DFT results

- gas-phase dissociative electron attachment e⁻ + SnCl(OMe) → SnCl⁻ + OCH3: B2GP-PLYP-D3(BJ)//ωB97X-D3(BJ) (remark: not checked against measurements) thermochemical threshold at 0 K 2.20 eV
- atomic O adsorbed on Rh(111) precovered with 3.0 CH2CHCH2 per nm², 1.01 nm² cell: rev-vdW-DF2 (remark: this method missed its lab check on clean surfaces) reaction energy of formation from gaseous H$_{2}$O and gaseous H$_{2}$ 0.21 eV, change in adsorption energy relative to the clean surface (positive = weaker binding) 0.00 eV
- α-quartz SiO$_{2}$, complex formed by carbon substituting for silicon and carbon substituting for oxygen, charge +1, spin 1/2, about C1 symmetry, nucleus: C with 2 O at 1.28 Å and 1 C at 1.45 Å, part of the defect, 1.45 Å from the atom with the most spin: r2SCAN on HSE06 geometries integrated spin magnetization in the atom's Voronoi volume 0.104 electrons
- the gas-phase ion-pair formation e⁻ + SnEt → Sn⁻ + C2H5⁺ + e⁻: r2SCAN-D4//ωB97X-D3(BJ) (remark: not checked against measurements) thermochemical threshold at 0 K 8.80 eV
- an O vacancy in amorphous In-Zn oxide (In:Zn = 1:1), 162-atom sample no. 5: HSE06 (relaxed in HSE06) + transition-state theory with r2SCAN prefactors (remark: a learned potential made the glass; not checked against measurements; the highest saddle's energy is only estimated; corrected for the glass's own relaxation) log D (base 10, D in cm²/s) for the +2 charge state at 100 °C -17.7, log D (base 10, D in cm²/s) for the +2 charge state at 200 °C -14.5, log D (base 10, D in cm²/s) for the +2 charge state at 300 °C -12.5, log D (base 10, D in cm²/s) for the +2 charge state at 400 °C -11.0
- gas-phase dissociative ionization e⁻ + Sc(OMe)3 → Sc(OMe)2⁺ + OCH3 + 2 e⁻: B2GP-PLYP-D3(BJ)//ωB97X-D3(BJ) (remark: not checked against measurements) thermochemical threshold at 0 K 10.63 eV
- wurtzite GaN, ruthenium substituting for gallium, [defect] = 1×10²⁰ cm⁻³, q = +1, ignoring scattering from mobile carriers: PBEsol (partly with r2SCAN force constants) + T-matrix and Boltzmann transport (remark: the same calculation in r2SCAN missed its lab check on dopants that give free carriers; the defect's scattering is probably a little low; from a small supercell, whose images affect the defect strongly) average phonon-defect scattering rate at 1 THz due to force-constant changes only 0.024 ns⁻¹, average phonon-defect scattering rate at 1.5 THz due to force-constant changes only 0.14 ns⁻¹, average phonon-defect scattering rate at 2 THz due to force-constant changes only 0.56 ns⁻¹, average phonon-defect scattering rate at 3 THz due to force-constant changes only 8.7 ns⁻¹, average phonon-defect scattering rate at 4 THz due to force-constant changes only 59 ns⁻¹, average phonon-defect scattering rate at 6 THz due to force-constant changes only 31 ns⁻¹
- the gas-phase reaction ZnMe(NiPr2) → ZnMe + NiPr2: a collision-limit estimate on ωB97M-V//PBE0-D3(BJ) (remark: not checked against measurements; unsure, as CCSD(T) disagrees) upper bound on log10(k∞/s⁻¹) at 200 °C -14.6, upper bound on log10(k∞/s⁻¹) at 300 °C -8.8, upper bound on log10(k∞/s⁻¹) at 400 °C -4.7
- gaseous GeH2FCl, name: chlorofluorogermane: ωB97M-V//ωB97X-D3(BJ) positive-ion energy change on relaxing from the neutral's geometry -0.30 eV
- Ni–Xe pair (neutral atoms, isolated), lowest-energy electronic solution found, vs. two non-interacting atoms: scalar-relativistic PBE0 (remark: not checked against measurements) interaction potential at an internuclear distance of 0.3 Å 9207.1 eV, interaction potential at an internuclear distance of 0.35 Å 6186.8 eV, interaction potential at an internuclear distance of 0.4 Å 4346.0 eV, interaction potential at an internuclear distance of 0.45 Å 3088.5 eV, interaction potential at an internuclear distance of 0.5 Å 2200.5 eV, interaction potential at an internuclear distance of 0.6 Å 1195.6 eV
- gas-phase reaction SiH3(NSi2H6) + H2O → SiH2(NSi2H6)(OH) + H2, NSi2H6: disilylamido: r2SCAN-D4//PBE0-D3(BJ) (remark: not checked against measurements; the barrier from the reactants' complex may be much higher) one-step activation enthalpy at 298 K relative to the separated reactants 113.8 kJ/mol
- the gas-phase dissociation BiF2 → BiF + F: r2SCAN-D4//ωB97X-D3(BJ) (remark: not checked against measurements) D_0 3.85 eV
- hydroxylated m-ZrO$_{2}$(-111) with 4.5 bridging OH/nm², reaction [C5H13O2Si]* + Hf(NMe2)4 → NMe2* + [C5H13O2Si]Hf(NMe2)3* (Hf(NMe2)4 = tetrakis(dimethylamido)hafnium) at a full inhibitor layer of trimethoxy(propyl)silane (bound by Si(nPr)(OMe)3 + H* → SiC5H13O2* + CH4O; 2.3 per nm²), lateral cell area: 1.33 nm²: HSE06-D3(BJ)//r2SCAN+rVV10 (remark: not checked against measurements; from a constrained structure, not a true saddle) ΔE$_{TS}$ (vs. separated reactants) 3.29 eV, activation energy E$_{a}$ referenced to the adsorbed state 4.05 eV
- amorphous oxide with a metal composition of In:Ga:Zn = 1:1:4, O atom (neighbours Zn at 1.96 Å (which has 4 O), Zn at 2.04 Å (5 O), In at 2.07 Å (5 O), Zn at 2.08 Å (4 O); 2.49 Å from the defect) at interstitial H (charge -1; as H on metal; nearest metals Ga at 1.5 Å, Ga at 2.3 Å, Zn at 2.5 Å, Zn at 3.0 Å and Ga at 3.1 Å): DFT-r2SCAN (remark: not checked against measurements; a learned potential made the glass; usually not the lowest form at this charge; without the cell's charged background, about 0.2 eV higher per unit of positive charge; with the core hole its sign may differ) initial-state O 1s core-level binding energy shift relative to the O average in the defect-free film -0.63 eV, O 1s binding energy shift in the initial-state approximation, relative to the same atom without the defect -0.94 eV
- third intermediate in the aqueous cleavage of the Si-N bond of Si(NH2)(OH)2-N(SiH3)2 (a cluster model of silicon nitride) by HF, 3 further explicit waters, etchant at 1 mol/L, associative path; at this point: adduct: ωB97M-V/SMD//B3LYP-D4 Wiberg index of the scissile Si–N bond to the leaving group 0.32, IAO net charge q(Si) of the central atom 1.84 e, IAO-derived partial atomic charge on the N being displaced -1.11 e, Wiberg bond order of the new Si–F bond 0.55
- B1-phase AlN with Zn occupying 4.17% and V occupying 2.08% of cation sites, zero external stress, random alloy modelled by one Al$_{45}$Zn$_{2}$VN$_{48}$ SQS: HSE06 on r2SCAN+rVV10 geometries (remark: not checked against measurements) valence-band-edge shift from the wurtzite phase, referenced to the anions 0.68 eV, CBO with respect to the wurtzite phase (anion-aligned, positive if higher than in wurtzite) -0.55 eV
- Ar–Ge pair (neutral atoms, isolated), lowest-lying state found, unrestricted orbitals: scalar-relativistic r2SCAN S² expectation value at an internuclear distance of 1.1 Å 2.01, S² expectation value at an internuclear distance of 1.2 Å 2.01, S² expectation value at an internuclear distance of 1.3 Å 2.01, S² expectation value at an internuclear distance of 1.4 Å 2.01, S² expectation value at an internuclear distance of 1.5 Å 2.01, S² expectation value at an internuclear distance of 1.6 Å 2.01
- Cu [Fm-3m], Al-Cl pair (Al on Cu's site and Cl on Cu's site), 108-site supercell, 3.77 Å apart, on lattice sites 3.57 Å apart, sharing 4 host neighbours: RPBE on rescaled r2SCAN geometries (remark: the same calculation in r2SCAN missed its lab check on indium's pairs in Cu and Ag) binding energy (positive for attraction) 0.024 eV
- ZrSiO4 [I41/amd], Gd on Si's site: DD-RSH-CAM nearest-neighbour Gd–O distance, charge state 0 2.06 Å, Gd off-site displacement, q = 0 0.56 Å, nearest-neighbour Gd–O distance, charge state -1 2.03 Å, Gd off-site displacement, q = -1 0.04 Å
- polar orthorhombic (Pca21) ZrO2 with Al on 6.25% of the cation sites, Ga on 6.25% of the cation sites and compensating vacancies on 3.12% of the O sites, stress-free, one quasi-random Zr28Al2Ga2O62 cell: r2SCAN+rVV10 (remark: the polar phase is strongly distorted) average Bader charge of Al 2.59 e, average Bader charge of Zr 2.68 e, average Bader charge of Ga 2.00 e, average Bader charge of O -1.36 e
- NiSi(010) without adsorbates, in the Pnma convention that takes b as the shortest axis, reaction Ru(tmm)(CO)3 → Ru(tmm)(CO)2* + CO* (Ru(tmm)(CO)3 = tricarbonyl(trimethylenemethane)ruthenium) at a full inhibitor layer of aniline (bound by aniline → C6H6N* + H*; 2.7 per nm²), less one molecule per cell,, lateral cell area: 1.13 nm²: optB88-vdW//r2SCAN+rVV10 (remark: not checked against measurements; other bonds change too; the slab has a lower form) reaction energy to the adsorbed products, relative to the separated reactants -1.25 eV
- the reaction Ir(acac)* + O* → Ir(CH3C(O)CC(CH3)O)* + OH* on Ir(211), acac: acetylacetonate: harmonic transition-state theory on optB88-vdW//rev-vdW-DF2 (remark: the same calculation in rev-vdW-DF2 missed its lab check on barriers) log10 of the forward reaction rate per site in s⁻¹ at unit coverages and 200 °C -2.8, log10 of the forward reaction rate per site in s⁻¹ at unit coverages and 300 °C 0.0, log10 of the forward reaction rate per site in s⁻¹ at unit coverages and 400 °C 2.0, log10 of the backward rate constant in site⁻¹ s⁻¹ at 300 °C and unit coverages 0.1
- amorphous InGaZnO4 of low density (5.53 g/cm³), Ga atom (bonded to 4 O; 3.26 Å from the defect) at interstitial H (charge -1; as a hydroxyl; nearest metals Zn at 2.4 Å, Zn at 2.5 Å, Zn at 2.7 Å, In at 3.2 Å and Ga at 3.3 Å): LAK on r2SCAN geometries (remark: such values missed their lab check; a learned potential made the glass; it may ionize in a larger cell; metals trap two of the electrons, and in HSE06 such forms are almost never as stable as charge +1; includes a lasting rearrangement of the glass) C_Q(⁷¹Ga) -18.5 MHz
- TaRu [P4/mmm], r2SCAN structure: DFT-r2SCAN (remark: the lattice has imaginary phonons at 295 K in one or more functionals) ρλ along the a axis at constant λ 6.88 ×10⁻¹⁶ Ω m², ρλ along the c axis at constant λ 4.88 ×10⁻¹⁶ Ω m², product of bulk resistivity and electron mean free path ρ$_{0λ}$ (constant λ, conductivity averaged over directions) 6.05 ×10⁻¹⁶ Ω m²
- planar-constrained hexagonal h-Zn$_{0.67}$Mg$_{0.33}$O doped with Ti on 2.08% of cation sites and charge-balanced by 2.08% cation vacancies, zero external stress, random alloy modelled by one Zn$_{30}$Mg$_{16}$TiO$_{48}$ SQS: r2SCAN+rVV10 effective coordination number of O 4.5, mean bond length of oxygen atoms 2.026 Å
- HfO2 [P42/nmc], W on Hf's site: DD-RSH-CAM (remark: this charge state isn't settled) nearest-neighbour W–O distance, charge state +2 1.82 Å, W off-site displacement, q = +2 0.21 Å, nearest-neighbour W–O distance, charge state +1 1.86 Å, W off-site displacement, q = +1 0.18 Å, nearest-neighbour W–O distance, charge state 0 2.02 Å, W off-site displacement, q = 0 0.01 Å
- Ru$_{2}$B$_{3}$ [P6$_{3}$/mmc]: RPBE + Boltzmann transport (remark: the same calculation in r2SCAN missed its lab check) EMFP at 295 K, ∥ a (ρλ product / phonon-limited resistivity) 29.0 nm, λ$_{c}$ at 295 K, electron mean free path from (ρλ)_c/ρ$_{ph}$,c 21.7 nm, current-weighted electron mean free path along the a axis at 295 K 32.0 nm, current-weighted electron mean free path along the c axis at 295 K 23.9 nm
- O–Tc pair (neutral atoms, isolated), lowest-lying state found, unrestricted orbitals: scalar-relativistic CCSD(T) (remark: unlike r2SCAN's) number of spin-up minus spin-down electrons with the atoms 1.5 Å apart 1
- OH-terminated 4H-SiC(0001) (one OH per surface Si atom), band of the rock of CH3 bonded to Si (mixed with the Si-O stretch of OH bonded to Si; the highest in wavenumber of 3 such; 4 modes per cell) at the reacting site after the step O-H* + SiMe3(NMe2) → O-SiMe3* + HNMe2, lateral cell size 1.0 nm²: rev-vdW-DF2 (remark: not checked against measurements; an idealized termination; the product may have lower forms) IR band intensity per simulation cell (electric field along the surface normal) 60 km/mol
- clean (001) surface of C54-TiSi$_{2}$, MoO2Cl2 adsorbed on a full inhibitor layer of 3-hexyne (bound by hexyne → C6H9* + H*; 2.6 per nm²), lateral cell area: 1.57 nm²: r2SCAN+rVV10 (remark: not checked against measurements; the slab has a lower form) E$_{ads}$ of the molecule (negative = bound) -3.19 eV
- Zr2Ni2Sn [P42/mnm]: DFT-r2SCAN unit cell dimension a 7.066 Å, c 6.823 Å [measured: a = 7.032, c = 6.801 Å (single crystal, single-crystal X-ray diffraction)]
- aqueous cleavage of the Ti-N bond of Ti(NH2)3-NHTi(NH2)3 (a cluster model of a nitrogen-rich nitride of Ti) by H3PO4, extra explicit waters: 3, etchant: 1 M, path: new group binds to the metal first: ωB97M-V/C-PCM//B3LYP-D4 (remark: this method missed its lab check; rough, as its top isn't a saddle; the metal has fewer neighbors than in many solids, so may react far more easily than its film; the metal may hold too few waters; ωB97M-V's barriers on metals are below measured ones; forms with a further bridge, which can be much lower, were left out) Gibbs energy of activation at 25 °C taken as the largest increase from the reactants or any preceding minimum 58.3 kJ/mol, log10 k (Eyring, per bond, k in s⁻¹, 25 °C, 1 M etchant) 2.6